Simulation summary

Crystal, Symmetry, System, Functional, Volume [Å³ per atom], lab value
Li5Au8Sn3, Pm-3m, -, PBEsol, 17, -
ScHSe, #187, -, r²SCAN+rVV10, 14, -
ScRhGe, #189, -, r2SCAN, 16, -
Tl2InSb, P4/nmm, -, r2SCAN, 30, -
RbGdCl4, P2/c, -, r²SCAN+rVV10, 32, -
RbNbMoO6, #46, -, r2SCAN, 16, -
Er4HgSn4Se11, C2/m, -, PBEsol, 26, -
YAlTe, P4/nmm, -, r²SCAN+rVV10, 26, -
K2Mg3AgSb3, P-6, -, r2SCAN, 28, -
K2BaAu3Sb3, #193, -, r²SCAN+rVV10, 31, -
RbBrF4, I4/mcm, -, r²SCAN+rVV10, 19, -
Li4Be2GeSi, #187, -, r2SCAN, 14, -
thorium germanate, #40, non-spin-polarized, r2SCAN, 14, ThGeO4 (I41/amd): volume 14.24 Å³/atom (diffraction)
CsBi5Te8, #12, -, r²SCAN+rVV10, 38, -
sodium ditungstate, #64, -, r2SCAN, 14, volume 14.36 Å³/atom (diffraction)
SnCl3, #148, -, r2SCAN, 28, -